| Compound | Space group | Case | Method | V/N [Å³ per atom] | lab value |
|---|---|---|---|---|---|
| WHfS3Te | P3m1 | at 1.5 GPa | PBE+D3(BJ) | 20.2 | - |
| L12 NbRu3 | - | -2.4% biaxial strain in the (001) plane | PBE+D3(BJ) | 14.1 | - |
| ordered ZrS1.25Te0.75 | Pm | - | PBE+D3(BJ) | 24.7 | - |
| NbCoCu | Imma | -2.4% uniaxial strain along [001] | SevenNet-0 (machine-learned potential) | 13.1 | - |
| Ga2Al2N3As | Cm | +3% biaxial strain in the (010) plane | PET-MAD-S 1.6 (machine-learned potential) | 13.8 | - |
| KO4Br | I41/a | - | PW91 | 17.0 | KO4Br (Pnma): volume 16.50 Å³/atom (diffraction) |
| delta-MoN | P63mc | - | DFT-LDA | 9.7 | volume 10.01 Å³/atom (diffraction) |
| Pb3S2Se | P-3m1 | - | DFT (PBEsol) | 26.6 | - |
| In2Ga2Se3Te | P3m1 | +0.5% biaxial strain in the (0001) plane | PET-OMat-S+D3(BJ) (machine-learned potential) | 28.5 | - |
| Ga2AlSb3 | C2/m | -2% biaxial strain in the (001) plane | r2SCAN meta-GGA | 22.7 | - |
| cubic SrZrO3 | Pm-3m | - | DFT-LDA | 13.7 | SrZrO3 (Pnma): volume 13.79 Å³/atom (diffraction) |
| CuZnS2 | Pmc21 | - | DFT (PBE) | 19.0 | - |
| GaAlO3 | R32 | +2.4% uniaxial strain along [0001] | DFT (PBE) | 9.6 | - |
| ordered W0.5Mo0.5S2 | P-6m2 | - | r2SCAN+D3(BJ) | 17.9 | - |
| ordered Zr0.5Hf0.5O2 | P-4m2 | -1% biaxial strain in the (001) plane | PET-OMat-S (machine-learned potential) | 11.2 | - |
| Sn2Ge2SSe7 | Cm | +3% uniaxial strain along [001] | PBE+D3(BJ) | 23.7 | - |